GeSiO₄ (space group P2₁), (100) face, t_film = 4.4 Å / LAK / valence band maximum below the vacuum level 8.77 eV
rhombohedral Al₄C₃ (space group R-3m) / PET-OMAD-S (machine-learned potential) / volume 11.5 Å3/atom; vs experiment: volume 11.42 Å³/atom (diffraction)
alpha-Ge, (001) face, H-passivated thin film, t = 7.1 Å / optB88-vdW / CBM depth below vacuum 3.63 eV
PbO-type FeTe, ultrathin sheet, layer count 1 / LDA / E_vac − EF 4.39 eV; vs experiment: FeTe (P4/nmm): work function 4.43 eV (film, 10 layers, (001) face, UPS)